DFT results

LDA (VWN) predicts that ScSi (Pnma) has a near-Fermi-level density of states (DOS, window half-width ≈ 0.2 eV) of 0.522 states/eV per atom. r2SCAN predicts that SnGeCO6 (P312) (remark: without LO-TO splitting) has a maximum zone-center phonon frequency (no LO-TO splitting) of 841 cm-1. r²SCAN+SOC gives Ti₄C₅ (I4/m) a volume per atom of 11.2 A^3/atom. DD-r²SCANH gives ordered Cs₀.₅K₀.₅MgSb₀.₂₅As₀.₇₅ (I4mm) (under biaxial strain of -1.5% in the (001) plane) a calculated direct band gap of 2.134 eV. mTASK gives ordered Hf₀.₇₅Zr₀.₂₅O₂ (P4̄3m) (remark: doubtful) an orientationally averaged effective hole mass (harmonic average) of 1.050 m0. PBEsol predicts that chalcopyrite-type ZnGeP₂ has a lowest zone-centre optic mode frequency (negative when imaginary) of 93.14 cm-1. PBEsol gives NaLi3TiS4 (P-43m) a stiffness matrix element C44 of 4.65 GPa, a Hill-averaged Poisson ratio of 0.347, an isotropic aggregate VP of 4.419 km/s, a polycrystalline transverse sound velocity of 2.139 km/s and a θD from elastic constants of 253.7 K. HSE06+D3(BJ) predicts that ordered Hf₀.₅Zr₀.₅SeTe (P3̄m1) (under biaxial strain of +1% in the (0001) plane) has a calculated VBM–CBM gap of 0.00 eV. MACE-MPA-0 (machine-learned potential) predicts that TiZn2Si (P4/mmm) (remark: without LO-TO splitting) has a maximum zone-center phonon frequency (no LO-TO splitting) of 300 cm-1. LDA predicts that cinnabar-type CdTe (P3₁21) (+0.5% [11̄00] uniaxial strain) has a volume per atom of 28.1 A^3/atom. Measurements on unstrained CdTe (F-43m) find a volume of 34.01 Å³/atom (diffraction). HSE06+D3 gives Mg₂Al₂S₂Se₃ (P3̄m1) (-1.5% [11̄00] uniaxial strain) a lowest zone-centre optic mode frequency (negative when imaginary) of 36.80 cm-1. PBEsol predicts that BaV2As2O11 (R-3m) has a bulk modulus B0 of 84 GPa.